Simulation summary

| formula | space group | system | functional | remark | result | experiment |
|---|---|---|---|---|---|---|
| Cd2SnGeO6 | R3 | - | r2SCAN | - | average volume per atom 11 Å³/atom | - |
| B1 rubidium fluoride | - | biaxially strained by -1% in the (110) plane | PBEsol | - | calculated energy gap 5.4 eV | unstrained RbF (rock salt, Fm-3m): band gap 10.3 eV (mostly low-temperature values) |
| PdSn | Pnma | +0.5% biaxial strain in the (010) plane | LAK | - | electronic DOS in a window of about ±0.2 eV centered on the Fermi energy 0.219 states/eV per atom | - |
| Rb2KNiO3 | P21/c | - | PBE+U | - | ΔE_f -1.3 eV per atom | - |
| PbSiP2 | R3m | -0.8% biaxial strain in the (0001) plane | optB88-vdW | - | average volume per atom 27 Å³/atom | - |
| AuNiS2 | R-3m | - | PET-OMat-S (machine-learned potential) | - | ΔE_f -0.2 eV per atom | - |
| tetragonal MoTiN2 | #123 | - | PBEsol | - | frequency of the lowest Γ-point optical mode (negative values denote imaginary frequencies) -222.3 cm-1 | - |
| rutile ruthenium(IV) oxide | - | biaxially strained by +1% in the (001) plane | GFN1-xTB (tight binding) | - | strain energy 2.141 meV per atom; average of the two in-plane principal stresses (tension taken as positive) 2.836 GPa | - |
| PbSiSb2 | R3m | - | PBE+D3(BJ) | - | average volume per atom 35 Å³/atom | - |
| rhombohedral SiGe | #166 | uniaxial [11-20] strain of +2% | Tersoff (force field) | without LO-TO splitting | highest Γ-point phonon frequency 500 cm-1 | Si0.5Ge0.5 (diamond-type random alloy, Fd-3m): highest zone-centre phonon 490 cm⁻¹ (film, 300 K, Raman scattering) |
| rhombohedral NiRuSi4 | #166 | - | SCAN | doubtful: it includes the strain energy of another functional's geometry | ΔE_f -0.3 eV per atom | - |
| tetragonal Cr2YRbO6 | #123 | uniaxial [100] strain of -1.2% | MACE-MPA-0 (machine-learned potential) | - | average volume per atom 12 Å³/atom | - |
| KTaO3 | Pm-3m | - | PBEsol | - | one-third of the trace of the high-frequency dielectric tensor 5.530; isotropically averaged refractive index n(λ → ∞) 2.352; signed birefringence (n_ε − n_ω) 0.000 | electronic permittivity 4.592, refractive index 2.152 (single crystal, refractive index at 1539 nm) |
| monoclinic CuAl | #11 | biaxially strained by -1% in the (010) plane | PBEsol | - | average volume per atom 13 Å³/atom | unstrained CuAl (C2/m): volume 14.03 Å³/atom (diffraction) |
| Zr2TiNiSi4 | Pm | -1.5% biaxial strain in the (100) plane | PBE | - | longest Ni bond length in the first coordination shell 2.473 angstrom; lattice strain perpendicular to the (100) planes 1.585 % | - |
| tetragonal Ge2AlTaO6 | #123 | - | rSCAN | - | average volume per atom 11 Å³/atom | - |
| monoclinic Al2NiRh | #12 | - | PBE | doubtful: it includes the strain energy of another functional's geometry | ΔE_f -0.6 eV per atom | - |
| InAl2P3 | I-4m2 | on the lattice of InAl2As3 | PET-MAD-S 1.6+D3(BJ) (machine-learned potential) | - | C44 48.80 GPa | - |
| cubic SnCoCuAg | #216 | - | LDA | doubtful | ΔE_f 0.2 eV per atom | - |
| hexagonal AgLi2 | #191 | - | PBE | - | θ_D^el 235.9 K | - |
| tetragonal Zn2Ni2SbAs | #99 | - | PET-OMat-S (machine-learned potential) | - | compression modulus 108 GPa | - |
| hexagonal ScN (scandium mononitride) | #194 | relaxed from the NiAs structure type | LAK | - | relative energy (rocksalt phase = 0) 331.9 meV per atom | - |
| monoclinic Ir5Pt3Si8 | #8 | - | LDA | - | electronic DOS in a window of about ±0.4 eV centered on the Fermi energy 0.183 states/eV per atom | - |
| CsI | Fm-3m | +3% biaxial strain in the (001) plane | PET-MAD-S 1.6 (machine-learned potential) | - | frequency of the lowest Γ-point optical mode (negative values denote imaginary frequencies) 49.20 cm-1 | - |
| trigonal YGa3In2N6 | #156 | biaxially strained by -1.5% in the (0001) plane | PBEsol | - | average volume per atom 14 Å³/atom | - |
| trigonal MoWSSe3 | #156 | shear strain of +1.5% between the [1-100] and [11-20] directions | rev-vdW-DF2 | - | ⟨d_NN⟩ 2.495 angstrom; shortest S–neighbor distance in the first coordination shell 2.424 angstrom; longest S bond length in the first coordination shell 2.436 angstrom | - |
| rhombohedral ZnMgS2 | #160 | - | PBEsol | - | calculated energy gap 2.4 eV | - |
| orthorhombic TiSiO4 (titanium orthosilicate) | #30 | biaxially strained by -3% in the (001) plane | PBE | - | lattice parameter a 4.614 angstrom; cell parameter along the b axis 4.271 angstrom; length of lattice vector c 5.370 angstrom; D_calc 4.391 g/cm³; ⟨d_NN⟩ 1.761 angstrom; shortest Si–neighbor distance in the first coordination shell 1.705 angstrom | - |
| orthorhombic CrWNb2N4 | #38 | - | PBEsol | - | electronic DOS in a window of about ±0.4 eV centered on the Fermi energy 0.397 states/eV per atom; electron spin polarization in an energy window around E_F 42.85 %; largest local magnetic moment (spin contribution) 1.334 Bohr magnetons; ΔE relative to the Fmm2 configuration 4.495 meV per atom | - |
| δ-titanium mononitride | - | - | PBEsol | - | C44 171.0 GPa; VRH Poisson's ratio 0.227; polycrystalline longitudinal elastic wave velocity v_l 10.15 km/s; S-wave velocity of the polycrystalline material 6.033 km/s; θ_D^el 945.6 K | C44 163 GPa (cubic), Poisson's ratio 0.19 (polycrystal, 298 K), longitudinal speed of sound 9.4 km/s (Brillouin scattering), transverse speed of sound 5.72 km/s (Brillouin scattering), Debye temperature 636 K (B1, calorimetric, computed per mole of metal atoms, not per mole of all atoms, low-temperature specific heat) |
| IrPtNi2Si4 | Pm | -1.2% biaxial strain in the (100) plane | PBEsol | - | average volume per atom 13 Å³/atom | - |
| tetragonal NaH2N | #138 | - | PBE+D3(BJ) | - | D_calc 1.759 g/cm³; ⟨d_NN⟩ 1.388 angstrom; lattice parameter a 4.311 angstrom; length of lattice vector c 7.928 angstrom; mean Na-site bond distance (CN = 8) 2.467 angstrom | NaH2N (orthorhombic, Fddd): density 1.39 g/cm³ |